When Ba6Mn2N6O (space group R-3) is calculated with r2SCAN meta-GGA, the volume is 20.9 Å³/atom.
We ran rigid-ion Morse (force field) on beta-cristobalite SiO2 (space group I-42d) (remark: doubtful) and found that its volume is 17.0 Å³/atom. Experiment gives SiO2 (P3121) a volume of 12.56 Å³/atom (diffraction).
We ran MACE-MPA-0 (machine-learned potential) on Pb3SnS2Se2 (space group Pmm2) and found that its volume is 28.3 Å³/atom.
We ran DFT (PBEsol) on Au2Zn2F7 (space group C2/m) and found that its volume is 18.1 Å³/atom.